Calculated properties

Within PBE, V$_\text{Si}^{×}$ (site 1 of 4) in PdPt$_3$Si$_4$ (#6) (32-atom host supercell, chemical potentials taken from the elemental phases) is found to have a formation energy of 0.69 eV.
The (111) surface of Ag (Fm-3m) (18.7 Å film) was studied in PBEsol, where its DOS near E$_F$ (about ±0.2 eV) equals 0.278 states/eV per atom.
Within HSE06@PBE, Hf substituting for Zr in Zr3Ge3N8 (R3) (1 in 6) is found to have a calculated maximum gap around the Fermi energy of 3.417 eV and a calculated HOMO-LUMO energy gap ΔE$_{HL}$ of 3.417 eV.
MgZn4S5 (R3m) was studied in LDA, where its elastic stiffness c13 equals 50.01 GPa, its elastic stiffness c33 equals 142.8 GPa and its elastic stiffness c44 equals 24.88 GPa.
CaOPbSr$_2$ (#123) was studied in PBEsol, where its formation energy equals -1.54 eV per atom.
Within WC, HfZrTi2Ge4Si4 (C2) is found to have a DOS near E$_F$ (about ±0.4 eV) of 0.355 states/eV per atom.
GeHfN$_8$Si$_4$ (#82) was studied in PBE0, where its calculated maximum gap around the Fermi energy equals 4.610 eV and its calculated HOMO-LUMO energy gap ΔE$_{HL}$ equals 4.610 eV.
Within PBEsol, the (010) surface of FeNiB2 (P21/m) (6.0 Å film) (remark: doubtful) is found to have a DOS near E$_F$ (about ±0.2 eV) of 0.515 states/eV per atom.
Within HSE06, a 2D sheet of Ga$_6$SSe$_3$Te$_2$ (remark: doubtful) is found to have a conduction band minimum below the vacuum level of 3.28 eV.
A 2D sheet of BiS$_4$SbSn (#160) (1L) was studied in rVV10, where its avg. NN distance r$_{NN}$ equals 2.814 Å, its thickness t measured between outermost atomic centres equals 10.11 Å and its a-axis length equals 4.050 Å.
Within PBE, the (001) surface plane of Ta (tantalum metal) (#229) (slab thickness = 13.3 Å) is found to have a WF of 3.82 eV. In experiments on the (001) surface of Ta (Im-3m), the work function is 4.15 eV (single crystal, (001) face).
Within PBE, Zn$_\text{In}^{×}$ in cubic spinel zinc indate (28-atom supercell) is found to have a net spin magnetization integrated over the cell of 0.999 μB and a maximum local spin moment of 0.107 μB.
Within PBEsol, ordered Sn$_{0.2}$Si$_{0.8}$ (#8) is found to have a calculated HOMO-LUMO energy gap ΔE$_{HL}$ of 0.020 eV.
Mg3ZnO4 (I4/mmm) was studied in revPBE (remark: doubtful: it includes the strain energy of another functional's geometry), where its formation energy equals -2.19 eV per atom.
Within PBEsol, V$_\text{In}^{×}$ in AlAs$_2$In$_2$P (#8) (30-atom supercell) (remark: doubtful) is found to have a net spin magnetization integrated over the cell of 0.247 μB and a maximum local spin moment of 0.044 μB.
Within PET-OMat-S (machine-learned potential), the (11$\bar{2}$0) surface plane of CGeSi$_2$ (#156) (slab thickness = 7.1 Å) is found to have a surface energy γ of 0.85 J m⁻².
The (010) surface plane of Ru$_2$P (diruthenium phosphide) (#62) (slab thickness = 5.8 Å) was studied in PBE, where its WF equals 4.86 eV.
The (110) surface plane of C1b MnPtSb (slab thickness = 6.6 Å) was studied in BLYP (remark: doubtful: it includes the strain energy of another functional's geometry), where its surface energy γ equals 0.71 J m⁻².
Within PBE, Sr2CaMgC4O12 (Pm) is found to have a formation energy of -2.22 eV per atom.
Mg4Cd4S4Te3Se (Imm2) was studied in r2SCAN+rVV10 (remark: doubtful: it includes the strain energy of another functional's geometry), where its ΔE$_{mix}$ vs. Pmm2 MgCdSSe and Pmm2 MgCdSTe equals 5.935 meV/atom.
The (100) surface plane of GeNiPdSi (#31) (slab thickness = 10.0 Å) was studied in r2SCAN, where its surface energy γ equals 1.39 J m⁻².
Within PET-OMAD-S (machine-learned potential), HfN (hafnium mononitride) (#71) is found to have a volume of 11.4 A^3/atom. Experiment gives HfN (Fm-3m) a volume of 11.53 Å³/atom (diffraction).
O$_\text{i}^{×}$ in α-Ga$_4$GeO$_8$ (26-atom supercell) was studied in HSE06@PBE, where its calculated maximum gap around the Fermi energy equals 3.182 eV and its calculated HOMO-LUMO energy gap ΔE$_{HL}$ equals 3.182 eV.
Within PBE, the (110) surface plane of GeNiSi (#216) (slab thickness = 5.9 Å) is found to have a DOS near E$_F$ (about ±0.2 eV) of 0.556 states/eV per atom.